crystal  space group  case  method  remark  result  measured
CdPt3O6  Cmmm  -  HSE06  -  ΔEf -0.70 eV atom⁻¹  -
KInO₂  R-3m, no. 166  -  optB86b-vdW  -  net magnetic moment μ 0.00 μB/atom  -
AcCoN3  C2/m  -  r²SCAN  -  isotopically pure average lattice thermal conductivity at 300 K (r2SCAN, BTE) 2.61 W m⁻¹ K⁻¹; 4-phonon to total scattering rate ratio for heat-carrying modes (phonon BTE, r2SCAN, 300 K) 19 %; proportion of κ_lat remaining with grain-boundary scattering in 50 nm grains at 300 K (r²SCAN meta-GGA) 63 %  -
CaPtSi₃  I4mm, no. 107  -  r²SCAN  -  D_calc 6.04 g/cm³; energy relative to competing phases 13 meV atom⁻¹; atomisation energy per atom 5.03 eV atom⁻¹; total density of states (TDOS) at EF 0.28 per eV per atom  -
NaSrRh₄B₄  F222, no. 22  -  r²SCAN  -  logarithmic average phonon frequency ω_log in r2SCAN 26.4 meV; λ⟨ω²⟩ (r2SCAN) 401 meV²  -
Ba₂RuH₆  Fm-3m, no. 225  -  r2SCAN with independent particles and r2SCAN's gap, where absorption reaches 1 per μm  by direct transitions alone, 0.43 eV above the indirect gap  absorption onset (α = 1 μm⁻¹) 2.58 eV  -
CsB(OH)₄·2H₂O  Cc, no. 9  -  r²SCAN  -  D_calc 2.65 g/cm³; energy relative to competing phases -13 meV atom⁻¹; atomisation energy per atom 4.09 eV atom⁻¹  CsB(OH)4(H2O)2 (α, I-4): density = 2.51 g/cm³
Pd₅InSi  P4/mmm, no. 123  -  phonons alone in PBEsol, at 300 K  -  300 K mean free path of conduction electrons 18.8 nm  -
Zr₃Rh₂IrBi₃  P3m1, no. 156  -  r2SCAN with spin-orbit coupling  -  overall uniaxial spin fraction at the conduction band minimum in r²SCAN 50 %; valence-band-edge valley splitting calculated with r²SCAN 0.000 meV  -
LiTe₂  I4/mmm, no. 139  -  r2SCAN+rVV10  -  D_calc 5.14 g/cm³; energy relative to competing phases 116 meV atom⁻¹; atomisation energy per atom 2.68 eV atom⁻¹; total density of states (TDOS) at EF 0.32 per eV per atom  -
YRh₃Si₂  Cmmm, no. 65  -  r2SCAN+rVV10  -  V/N 15.6 Å^3/atom  -
NaAgTa₂O₆  R3, no. 146  -  HSE06  -  calculated Eg^dir 3.71 eV  -
Hg₃AlOF₇  P3m1, no. 156  -  the Bethe-Salpeter equation (on r2SCAN's bands)  -  S1 exciton binding energy (BSE) 1.092 eV; energy offset ΔE of the lowest optically bright exciton from the lowest singlet state 0.000 meV; total oscillator strength density of the lowest-lying bright exciton 0.48 per nm³; lowest bright exciton oscillator strength for optimally polarised light 0.7 per nm³; singlet–triplet exchange splitting of the lowest exciton 402.2 meV  -
TaCCl  Pmmn, no. 59  -  r2SCAN+D4  -  V/N 18.6 Å^3/atom  -
SrCuH₃  Pm-3m, no. 221  -  r²SCAN  -  ΔEf -0.37 eV atom⁻¹  -
Zr2TiN3  I4/mmm  -  PBE  -  ΔEf -1.68 eV atom⁻¹  -
BaPdHg  P6₃/mmc, no. 194  -  linear response in PBEsol  -  electron-phonon coupling parameter λel-ph 0.34  -
NaZn₂BO₄  Pmn2₁, no. 31  -  r²SCAN  -  calculated Eg 3.10 eV  -
SrI₂  Pnma, no. 62  -  HSE06  -  calculated Eg^dir 4.47 eV  -
YTh₆C  R3m, no. 160  -  r²SCAN  -  V/N 29.6 Å^3/atom  -
SnS  P6₃mc, no. 186  gap: own, wavelength: 589, thickness: 500  r2SCAN+rVV10 with independent particles and r2SCAN+rVV10's gap  -  high-frequency dielectric constant ε∞ in the independent-particle approximation 13.21  SnS (Pnma): electronic permittivity = 19 (single crystal, along b, 300 K, oscillator fit to polarised far-infrared reflectivity)
V2O5  C2  -  r²SCAN  -  V/N 11.6 Å^3/atom  V2O5 (Pmmn): volume = 12.65 Å³/atom (diffraction)
K₂Nb₂Si₃O₁₂  P2₁3, no. 198  -  r2SCAN, of the electrons alone, at long wavelengths  -  index of refraction (n) 1.841; birefringence magnitude 0.000  -
Nb₂O₅  P1, no. 1  -  r²SCAN  -  total (electronic + ionic) dielectric constant 30.6  Nb2O5 (amorphous): static permittivity = 41.4 (ac value)